First-principles data

[r²SCAN] NaY2OF5 (I-4m2): calculated band gap = 6.50 eV
[HSE] CsYO2 (P63/mmc): calculated band gap = 4.24 eV
[HSE] Pb6Cu2S7 (R-3): calculated band gap = 1.35 eV
[HSE] TaNS (P213): calculated band gap = 2.51 eV
[HSE] LiSiB (F-43m): calculated band gap = 0.68 eV
[DD-RSH-CAM with spin-orbit coupling] Ga2S3 (gallium(III) sulfide) (Imm2): calculated band gap = 3.14 eV [experimental value: Ga2S3 (α): band gap = 3.42 eV (77 K, transmission and reflectivity)]
[G0W0 with spin-orbit coupling] BiIn2O2F5 (Pnma): calculated band gap = 3.98 eV
[HSE] ZnS2 (zinc disulfide) (Pnnm): calculated band gap = 2.09 eV [experimental value: ZnS2 (Pa-3): band gap = 2.7 eV]
[HSE] Rb2BeO2 (P21/c): calculated band gap = 4.00 eV
[r²SCAN] ZrVZn4 (P63mc): calculated band gap = 0.00 eV
[HSE] RbLa2Ti2TaO10 (P21/c): calculated band gap = 4.08 eV
[HSE] Li10Lu10O19 (Imm2): calculated band gap = 1.73 eV
[r2SCANh] AgIn8Al7O24 (P-6m2): calculated band gap = 1.67 eV
[HSE] MgTa10O26 (Pc): calculated band gap = 4.00 eV
[HSE] Cd2SiS4 (Pnma): calculated band gap = 2.79 eV
[r²SCAN] CaFeSb2 (P4/nmm): calculated band gap = 0.00 eV
[r²SCAN] kotoite-type cadmium orthoborate: calculated band gap = 2.11 eV
[HSE] m-gallium telluride: calculated band gap = 1.86 eV [experimental value: band gap = 1.66 eV (layered, 300 K)]
[HSE] CdAl2S4 (cadmium thioaluminate) (P-3m1): calculated band gap = 2.47 eV [experimental value: CdAl2S4 (I-4): band gap = 3.82 eV (single crystal, 295 K, transmittance and reflectance)]
[r2SCAN+rVV10] La2SiO4Se (Pbcm): calculated band gap = 2.94 eV
[HSE] NaAlSe2 (Pna21): calculated band gap = 3.79 eV
[r²SCAN] MgTaN2 (P63/mmc): calculated band gap = 0.23 eV
[HSE] B7AsP6 (R3m): calculated band gap = 1.36 eV
[HSE] Ba2BiScO6 (Fm-3m): calculated band gap = 3.47 eV
[HSE] Tl2ZnSiS4 (I-4): calculated band gap = 2.77 eV
[HSEsol] TiWO4 (P21/c): calculated band gap = 0.55 eV
[HSE] AcTaO4 (C2/c): calculated band gap = 5.83 eV
[HSE] Sc2AlSiSe4 (P-3m1): calculated band gap = 0.96 eV
[r²SCAN] Ba8V15ReO40(SeO3)8 (Pm): calculated band gap = 0.00 eV
[HSE06 with spin-orbit coupling] ZnAl2GeAs4 (I-42m): calculated band gap = 1.51 eV
[HSE] KNbW6S14 (P-6): calculated band gap = 2.21 eV
[HSE] La3Zn3HfTaO12 (Ia-3): calculated band gap = 5.53 eV